compound, symmetry, theory, volume per atom [Å³/atom], expt.
LiSi2BO6, "P21, No. 4", DFT (r2SCAN), 11.0, volume = 11.12 Å³/atom (diffraction)
BaIn, "Cmmm, No. 65", DFT (r2SCAN), 37.8, -
W2Rh4Pt3, "C2/m, No. 12", DFT (r2SCAN), 14.7, -
CaCu2Ge, "P63/mmc, No. 194", DFT (r2SCAN), 18.4, -
BaWN3, P1, DFT (r2SCAN), 19.2, -
Sr3Pd2, "R-3, No. 148", DFT (r2SCAN), 31.1, -
Y2MgZr3N6, "C2/m, No. 12", DFT (r2SCAN), 12.7, -
Cu2PdTe2Se, "C2/m, No. 12", DFT (r2SCAN), 23.0, -
TaCr2B4, "Immm, No. 71", DFT (r2SCAN), 8.9, -
MgRh2Ga2, "P4/mbm, No. 127", DFT (r2SCAN), 15.0, -
CaTiF6, "R-3, No. 148", DFT (r2SCAN), 16.2, CaTiF6 (R-3m): volume = 16.99 Å³/atom (diffraction)
Y2IrZn16, "R3m, No. 160", DFT (r2SCAN), 15.4, -